Computed values

| Compound | Symmetry | Case | Functional | Result | expt. |
|---|---|---|---|---|---|
| Ga2AlN3 | P3m1 | +3% axial strain in the [0001] direction | DFT (PBEsol) | E_strain 11.02 meV/atom; uniaxial stress σ (positive in tension) 10.99 GPa | - |
| KBiS2 | P-3m1 | - | PET-OMat-S+D3(BJ) (machine-learned potential) | atomic volume 27 A^3/atom | KBiS2 (R-3m): volume 27.18 Å³/atom (293 K, diffraction) |